According to PET-OMat-S (machine-learned potential), Al5GaN3As3 (P3m1) has an atomic volume of 16 A^3/atom.
According to DFT-PBEsol, PdNi3Mn4 (Im-3m) (12 GPa) has a calculated VBM–CBM gap of 0.0 eV.
At the PET-OMat-S (machine-learned potential) level, Zr2HfN3 (P-3m1) (ε_[11-20] = +0.5%, uniaxial) shows a ΔE vs. the undeformed cell of 0.373 meV per atom and a uniaxial stress σ (positive in tension) of 1.955 GPa.
According to DFT-PBE, CsCl-type CoSi (Pm-3m) has an atomic volume of 11 A^3/atom.
According to DFT-PBEsol, LiAsCr4O8 (Imm2) has a calculated minimum direct band gap of 0.919 eV.
At the DFT-PBE level, Lu2Si3N4O3 (P-421m) (with the lattice vectors of La2Si3N4O3) shows an average nearest-neighbor distance ⟨dNN⟩ of 1.812 Å and a mean distance between the lutetium site and the 9 closest atoms of 2.668 Å.
At the DFT-PBEsol level, high tridymite (SiO2) shows a lattice parameter a of 5.259 Å, a cell parameter along the c axis of 8.583 Å, a theoretical density of 1.941 g/cm³, an average nearest-neighbor distance ⟨dNN⟩ of 1.610 Å, a shortest bond length from O to its first coordination sphere of 1.610 Å and a first-shell O bond distance (max.) of 1.610 Å. Experimentally, it has a = 5, c = 8.26 Å (α-tridymite (hexagonal), high-temperature hexagonal form) and a density of 2.2 g/cm³ (high tridymite, high-temperature form).
According to DFT-PBEsol, Ni3NCl3 (Pm-3m) has an electronic density of states near the Fermi level (within about 0.2 eV) of 0.679 states/eV per atom.
According to DFT-PBEsol, Ga6PN5 (P31m) (remark: without LO-TO splitting) has a highest-frequency Γ mode without LO–TO splitting of 647 cm-1.
According to r2SCAN+rVV10, In2MgGeO6 (P-6m2) (remark: doubtful: so small a gap may close between the k-points) has a calculated VBM–CBM gap of 0.0 eV.
According to PW91, rocksalt PbTe (Fm-3m) ([001] axis strained by +1.5%, remaining dimensions unchanged) has a ΔE vs. the undeformed cell of 2.347 meV per atom and a uniaxial stress σ (positive in tension) of 1.457 GPa.
At the r2SCAN+rVV10 level, GeSnS3Se (P3m1) ((0001) in-plane biaxial strain of -4.5%) shows a ΔE vs. the undeformed cell of 52.97 meV per atom and an average in-plane stress (tensile positive) of -9.143 GPa.
According to SevenNet-l3i5 (machine-learned potential), SnSi5Ge6 (P3m1) has an isotropic shear modulus μ (Hill approximation) of 29.83 GPa, an E_Hill of 78.10 GPa, a C11 of 112.7 GPa, a C12 of 49.82 GPa, a C13 of 41.82 GPa and a C33 of 121.4 GPa.
At the SevenNet-l3i5 (machine-learned potential) level, Mg2CdZnSe4 (P4/mmm) shows a C44 of 30.99 GPa, a VRH Poisson's ratio of 0.300, a vL (polycrystal) of 4.498 km/s, a transverse sound velocity vt of the polycrystalline aggregate of 2.404 km/s and a ΘD (elastic) of 287.8 K.
According to PBE+D3, rocksalt InN (remark: without LO-TO splitting) has a highest-frequency Γ mode without LO–TO splitting of 267 cm-1. As measured, InN (F-43m) has a highest zone-centre phonon of 457 cm⁻¹ (film, Raman scattering).
According to DFT (LDA), Co2W (Fd-3m) (remark: doubtful) has an atomic volume of 11 A^3/atom.